With MN15-L, we obtain for Sr2HfNbO6 (P4/mmm) an average DOS within approximately ±0.2 eV of the Fermi level of 0.251 states/eV per atom.
With SevenNet-0 (machine-learned potential), we obtain for Sr2ZrPbO6 (R3) a cell volume per atom of 14.9 Å3/atom.
With PET-OMat-S (machine-learned potential), we obtain for Pb6S2SeTe3 (C2/m) a ΔE$_f$ of -0.47 eV per atom.
Calculations on Hf$_4$ZrRh (P4/mmm, #123) (uniaxial strain ε = -0.5% along [001]) with DFT-LDA yield an average DOS within approximately ±0.2 eV of the Fermi level of 1.043 states/eV per atom.
Calculations on Ba$_3$FeSn$_2$O$_9$ (P$\bar{3}$m1, #164) with optPBE-vdW yield a total magnetic moment per atom of 0.27 μB per atom.
Calculations on ordered Sr$_{0.75}$Ca$_{0.25}$S (P4/mmm, #123) with DFT (PBEsol) yield a ΔE$_f$ of -2.19 eV per atom.
With DFT (PBEsol), we obtain for YCrGa5 (P4/mmm) (spins alternating (110) planes) an average DOS within approximately ±0.4 eV of the Fermi level of 0.635 states/eV per atom, a largest on-site spin moment of 1.715 Bohr magnetons and a total energy with respect to the ferromagnetically initialized calculation of 217.2 meV per Cr atom.
Calculations on RbVN$_2$ (Fd$\bar{3}$m, #227) with HSE03 (remark: without LO-TO splitting) yield a highest-frequency Γ mode without LO–TO splitting of 1109 1/cm.
With DFT (r2SCAN), we obtain for CaV$_3$O$_8$ (P2$_1$/m, #11) (remark: doubtful) a m$_h$* (harmonic average over directions) of 2.241 mₑ.
With r²SCAN+D3(BJ), we obtain for Hf$_2$NbSe$_2$Te$_4$ (P3m1, #156) (+1.5% biaxial strain parallel to (0001)) a strain component in the direction normal to (0001) of -0.838 %.
Calculations on Cs$_3$ClBr$_2$ (P$\bar{3}$m1, #164) with DFT (PBEsol) yield a min. optical phonon freq. at Γ (imag. as negative) of 38.13 1/cm, an average high-frequency dielectric constant of 2.610, a polarization-averaged long-wavelength refractive index of 1.615 and a birefringence n$_∥$ − n$_⊥$ relative to the optic axis of 0.000.
With DFT (PBEsol), we obtain for CeSeF (P6$_3$/mmc, #194) a crystallographic density D$_x$ of 6.789 g cm⁻³, an average nearest-neighbour interatomic distance of 2.610 Å, a unit-cell parameter a of 4.096 Å, a c of 8.017 Å and a mean Se-site bond distance (CN = 12) of 3.100 Å.
Calculations on LaSb (P63/mmc) with DFT (r2SCAN) yield a cell volume per atom of 36.5 Å3/atom. Measurements on LaSb (Fm-3m) find a volume of 33.93 Å³/atom (diffraction).
With MACE-MPA-0 (machine-learned potential), we obtain for Hf$_2$FeIr$_2$CoGa$_2$ (P$\bar{4}$m2, #115) a single-crystal elastic constant C44 of 103.1 GPa, a Voigt-Reuss-Hill Poisson ratio ν$_{VRH}$ of 0.344, a polycrystalline longitudinal elastic wave velocity v$_l$ of 4.539 km/s, a polycrystalline transverse sound velocity of 2.215 km/s and a Debye temperature (elastic) of 301.3 K.
With DFT (PBEsol), we obtain for RhAgP2O8 (C2/m) (+3% biaxial strain in the (001) plane) (remark: doubtful) a strain energy E$_s$ of 10.81 meV atom⁻¹ and a mean in-plane stress σ$_∥$ (positive = tensile) of 5.050 GPa.
With DFT (PBEsol), we obtain for NiO (Fm$\bar{3}$m, #225) (+0.8% biaxial strain parallel to (001)) (remark: not the ground state) a total magnetic moment per atom of 0.57 μB per atom.
Calculations on YCoZn$_4$ (F$\bar{4}$3m, #216) (at 5 GPa) with DFT (r2SCAN) yield an effective mass of electrons of 0.74 mₑ.
With hybrid DFT (HSE06), we obtain for rock-salt YSe (Fm-3m) (+1.6% uniaxial strain along [001]) a calculated E$_g$ of 0.00 eV. Experiment gives unstrained YSe (Fm-3m) a band gap of 0 eV (a metal, no gap).
Calculations on ordered NbBr$_{3.5}$Cl$_{0.5}$ (Cm, #8) with DFT (r2SCAN) yield an effective mass of electrons of 1.85 mₑ.
With DFT (r2SCAN), we obtain for NbW$_2$Mo$_4$ (C2/m, #12) a smallest first-neighbour distance of molybdenum of 2.709 Å and a distance from molybdenum to the furthest atom in its first coordination sphere of 2.800 Å.
With DFT (r2SCAN), we obtain for Sc$_3$Pd$_2$Al$_3$Ga (P$\bar{6}$, #174) a ΔE$_f$ of -0.85 eV per atom.
With DFT (r2SCAN), we obtain for Hg$_5$ZnSe$_5$Te (P3, #143) (+1% biaxial strain parallel to (0001)) a unit-cell parameter a of 7.614 Å, a c of 7.091 Å, a crystallographic density D$_x$ of 7.420 g cm⁻³, an average nearest-neighbour interatomic distance of 2.618 Å, a smallest first-neighbour distance of zinc of 2.489 Å and a distance from zinc to the furthest atom in its first coordination sphere of 2.495 Å.
Calculations on Zr6SiAs2 (P-62m) (on the lattice of Zr6SiSb2) with PET-OMAD-S (machine-learned potential) yield a bulk modulus B$_0$ of 86 GPa.
With PET-OMat-S (machine-learned potential), we obtain for Sc$_4$Ag$_2$LiAl (R$\bar{3}$m, #166) (remark: without LO-TO splitting) a highest-frequency Γ mode without LO–TO splitting of 335 1/cm.